According to PBE+D4, a nanosheet of Ga2TeSe (remark: doubtful: it includes the strain energy of another functional's geometry) has a ΔE_f of -0.31 eV atom⁻¹. At the PBE level, the (010) surface of CsCNO (Pnma) (9.6 Å film) (remark: doubtful: it includes the strain energy of another functional's geometry) shows a surface energy σ of 0.03 J/m². According to PBE, a substitutional Ta impurity at the Mo site in MoCaO4 (I41/a, No. 88) (dopant: Ta, 10%) (remark: doubtful) has a M_tot per cell of 0.000 μ_B and a maximum site-projected spin moment of 0.000 μ_B. At the r2SCAN level, a substitutional Ga impurity at the Sn site in SnMg2Se3 (Immm, No. 71) (1/5 substitution) shows an a-axis lattice constant of 3.986 Å, a b lattice parameter of 5.646 Å, a unit-cell edge length c of 12.06 Å, an average bond length at the dopant site (6 nearest neighbors) of 2.853 Å and a ΔV/V (per-atom volumes) of -2.118 %. At the LDA level, MoP (P-6m2) shows a mean density of states in a window of roughly ±0.2 eV centred on E_F of 0.399 states/eV per atom and a mean Fermi speed of 6.139 10⁵ m/s. According to r2SCAN, R-Nb2O5 (C2/m) has an a-axis lattice constant of 12.90 Å, a b lattice parameter of 3.823 Å, a unit-cell edge length c of 3.976 Å, a ρ of 4.501 g/cc, an average distance from each atom to its closest neighbor of 1.857 Å and a β angle of the conventional unit cell of 90.71 deg. Experiment gives Nb2O5 (phase not stated) a density of 4.55 g/cm³. According to PBEsol, Cu2MnSn (Cmcm) has a mean density of states in a window of roughly ±0.2 eV centred on E_F of 0.499 states/eV per atom, a spin polarisation of the electronic states near the Fermi level of -21.48 % and a maximum site-projected spin moment of 3.219 μ_B. Experimentally, Cu2MnSn (Heusler, Fm-3m) has an ordered moment of 4.1 μB (for Mn). At the PBEsol level, the (110) surface of Pt (Fm-3m) (7.0 Å film) shows a work function of 5.22 eV. Experiment gives it a work function of 5.4 eV ((110) face).